Calculated properties

[DFT (PBEsol)] PbInSe2 in P4/mmm: D_calc = 7.497 g/cm^3, nearest-neighbor distance averaged over all atoms = 2.982 Å, cell length a = 4.217 Å, c lattice constant = 5.978 Å, ⟨d_NN⟩ (Se site, 6-fold coordination) = 2.984 Å
[DFT (PBEsol)] Co11HfY in Imm2, shear strain of +3.38% between the [001] and [010] directions: nearest-neighbor distance averaged over all atoms = 2.376 Å, minimum first-shell distance around Y = 2.742 Å, longest Y–X distance (X = first-shell neighbor) = 3.272 Å
[DFT-LDA] ordered In0.5Ga0.5S0.5Se0.5 in R3m: hole effective mass (harmonic mean over directions) = 0.221 m₀
[DFT-LDA] ZnSn3O4 in R3m, 2 GPa: computed direct band gap = 1.495 eV
[GLLB-SC] Li8GeO6 in R-3, +1.6% biaxial (0001) strain at constant perpendicular cell length: m_e* = 0.72 m₀
[DFT (PBEsol)] PtHfS2Se2, two-dimensional (2D) nanosheet: ionization potential = 5.5 eV
[WC] Al2NiCo in P2/m, +1.5% biaxial (010) strain at constant perpendicular cell length: electronic DOS in a window of about ±0.2 eV centered on the Fermi energy = 0.710 states/eV per atom, mean magnitude of the group velocity on the Fermi surface = 3.346 10⁵ m/s, electron spin polarization in an energy window around E_F = -36.87 %, largest single-site spin moment (m_max) = 0.730 μB
[DFT (PBE)] InCuF4 in R-3m: average volume per atom = 13 Å^3/atom
[DFT-LDA] TiSnS4 in I-4, -1.5% uniaxial strain along [001] (remark: without LO-TO splitting): top zone-centre optical mode = 433 cm^-1
[HSE06 hybrid DFT] NbTaScYO8 in P2, -3.6% uniaxial strain parallel to [001]: computed direct band gap = 5.479 eV
[HSE06@PBE] AlBN2 in P-4m2, -3.6% biaxial (001) strain at constant perpendicular cell length: computed direct band gap = 4.685 eV
[DFT-LDA] Cd6S3Se2Te in Cm, +0.5% uniaxial strain parallel to [100]: E_strain = 0.070 meV atom⁻¹, uniaxial stress (tension positive) = 0.240 GPa
[SevenNet-0 (machine-learned potential)] praseodymium sesquioxide in P-3m1, -0.5% uniaxial strain parallel to [0001]: average volume per atom = 16 Å^3/atom [experiment: unstrained Pr2O3 (P321): volume = 15.40 Å³/atom (diffraction)]
[DFT-LDA] ruthenium monoaluminide in P213, lattice fixed to that of RuSi: Poisson's ratio ν_H in the Hill approximation = 0.338, longitudinal wave velocity of the polycrystalline aggregate = 6.965 km s⁻¹, S-wave velocity of the polycrystalline material = 3.444 km s⁻¹, θ_D from elastic constants = 492.7 K [experiment: unstrained RuAl (Pm-3m): Poisson's ratio = 0.28 (polycrystal, experimental column of Table 8)]
[DFT (PBE)] cubic aluminium antimonide: cell length a = 6.224 Å, D_calc = 4.098 g/cm^3, nearest-neighbor distance averaged over all atoms = 2.695 Å, minimum first-shell distance around Al = 2.695 Å, longest Al–X distance (X = first-shell neighbor) = 2.695 Å [experiment: a = 6.142 Å (zincblende, 298 K), density = 4.28 g/cm³]
[DFT-LDA] MgGe2O3, sheet: nearest-neighbor distance averaged over all atoms = 1.960 Å, z_max − z_min of the atomic positions = 1.973 Å, cell length a = 5.212 Å, length of lattice vector b = 15.54 Å, ⟨d_NN⟩ (Ge site, 4-fold coordination) = 2.061 Å
[DFT (PBE)] NbSiC2 in P3m1: electronic DOS in a window of about ±0.4 eV centered on the Fermi energy = 0.413 states/eV per atom
[DFT-LDA] Nb3AsP2 in Cm, Cm atomic arrangement with 42% mixed pairs (remark: doubtful: it includes the strain energy of another functional's geometry): energy relative to the Cm ordering with 25% unlike pairs = 3.669 meV atom⁻¹
[DFT (PBEsol)] ordered NiGe0.25Si0.75 in Pm, shear strain of +2.4% between the [001] and [100] directions: nearest-neighbor distance averaged over all atoms = 2.279 Å, minimum first-shell distance around Ni = 2.248 Å, longest Ni–X distance (X = first-shell neighbor) = 2.742 Å
[PET-MAD-S 1.6 (machine-learned potential)] ordered Sn0.4Ge0.6Se0.2Te0.8 in Cm: average volume per atom = 30 Å^3/atom
[PET-MAD-S 1.6 (machine-learned potential)] CdN2 in I4/mmm (remark: without LO-TO splitting): top zone-centre optical mode = 2450 cm^-1
[DFT (PBEsol)] AgNi in R-3m, 1.5 GPa: magnetization M = 0.1 Bohr magnetons per atom
[DFT (PBEsol)] ordered TiSi0.625Ge0.375 in Pm, biaxial ε_∥ = -1%, (001) plane: electronic DOS in a window of about ±0.4 eV centered on the Fermi energy = 0.564 states/eV per atom, E_strain = 2.116 meV atom⁻¹, mean biaxial stress (tension positive) = -2.176 GPa
[PBE+D3(BJ)] gallium(II) telluride, two-dimensional (2D) nanosheet: CBM depth below vacuum = 3.8 eV